| crystal | symmetry | functional | remark | result | measured |
|---|---|---|---|---|---|
| film of Ni₃Ca on amorphous ZrO₂ | - | r²SCAN | a learned potential made the glass; this method failed a lab check: effective work function on HfO₂ | Φ_m,eff 3.64 eV | - |
| film of GaSi on amorphous Al₂O₃ | - | r²SCAN | a learned potential made the glass | separated-electrode WF 4.32 eV; work of separation W_sep without relaxation 1.20 J m-2 | - |
| 2D heterostructure WSTe/HfSeS | - | r²SCAN+rVV10 | unreliable, as it has next to no gap | interfacial binding energy (E_b) 16.2 meV/Å^2; vertical distance between the layers 3.64 Å; interface dipole potential step -0.305 eV | - |
| TiMo₅ | C2/m, no. 12 | r²SCAN | - | bulk modulus B 244 GPa | - |
| NbMn2Ni9 | P4/mmm | r²SCAN | - | volume 11.5 Å³/atom | - |
| I4/mmm Pt2Si(101) on Pnma Co2Si(100), fit 2 | - | r²SCAN+rVV10 | - | work of separation (WoS) 3.67 J m-2; closest atomic contact across the interface 2.16 Å; ΔΦ (film relative to the substrate) 1.14 eV | - |
| AgY on amorphous ZrO2 | - | r²SCAN with HSE06 band edges | a learned potential made the glass; doubtful | hole injection barrier 4.29 eV | - |
| Cmc21 Gd3GaO6(110) on P42/nmc HfO2(001) | - | r²SCAN+rVV10 with HSE06 band edges | 4f levels left out | valence band offset E_v(film) − E_v(substrate) 1.10 eV; conduction band offset E_c(film) − E_c(substrate) 0.123 eV | - |
| film of PdTi on amorphous ZrO₂ | - | r²SCAN | a learned potential made the glass; this method failed a lab check: effective work function on HfO₂ | Φ_m,eff 3.86 eV | - |
| Sb₂Te(0001) on top of CoGe(100) | - | r²SCAN+rVV10 | - | work of separation (WoS) 1.23 J m-2; closest atomic contact across the interface 2.43 Å; ΔΦ (film relative to the substrate) -0.630 eV | - |
| GaAs0.875P0.125/AlAs0.0625P0.9375 on GaAs(001) | - | HSE06+SOC | - | conduction band offset E_c(second layer) − E_c(first layer) -0.377 eV; valence band offset E_v(first layer) − E_v(second layer) 0.847 eV; calculated bandgap of the first layer 1.40 eV; calculated bandgap of the second layer 1.87 eV | - |
| NiMnSb(110) on top of RbH(100), fit 3 | - | r²SCAN+rVV10 | this method failed a lab check: work of separation | work of separation (WoS) 0.713 J m-2 | - |
| PbS(111) on top of rhombohedral Al₂O₃(0001) | - | r²SCAN+rVV10 | - | work of separation (WoS) 1.04 J m-2; closest atomic contact across the interface 2.27 Å; interfacial dipole energy 0.292 eV | - |
| ZnC2O4 | P21/c | r²SCAN+rVV10 | - | enthalpy of formation -1.37 eV per atom | formation enthalpy -984.7 kJ/mol (powder) |
| ZrGe₂(021) on top of GeSb₂Te₄(0001) | - | r²SCAN+rVV10 | - | closest atomic contact across the interface 2.88 Å; interfacial dipole energy 0.295 eV | - |
| YB₂(11-20) on top of Nb₅Se₄(100), fit 2 | - | r²SCAN+rVV10 | - | work of separation (WoS) 1.29 J m-2; closest atomic contact across the interface 2.13 Å; ΔΦ (film relative to the substrate) -1.05 eV | - |